When Ge3N4 (trigermanium tetranitride) (I-43d, No. 220) is calculated with MACE-MPA-0 (machine-learned potential) (remark: without LO-TO splitting), the highest optical phonon frequency at Γ is 783 cm⁻¹. As measured, Ge3N4 (Fd-3m) has a highest zone-centre phonon of 856 cm⁻¹ (powder, Raman spectroscopy).

We ran PBE on PtCu4Al5 (C2/m, No. 12) and found that its ⟨d⟩ from the Pt site to its 10 NNs is 2.612 Å.